Computed values

Compound; Space group; Case; Theory; Result; measured
Ag8Hg7CrSb8Se16; P1; -; r2SCAN+rVV10; increase in the magnetic moments when the cell volume grows by 1% -0.08 %; -
chalcopyrite ZnSnAs2; -; -; r2SCANh; volume 25.2 Å3/atom; volume 25.04 Å³/atom (diffraction)
hexagonal DyInO3; -; -; r2SCAN; "modulus of rigidity 65 GPa; Young's modulus E 172 GPa"; -
KAg3Cu4Al8Te16; I-4, No. 82; (114) slab; r2SCAN; E_surf 0.31 J/m^2; -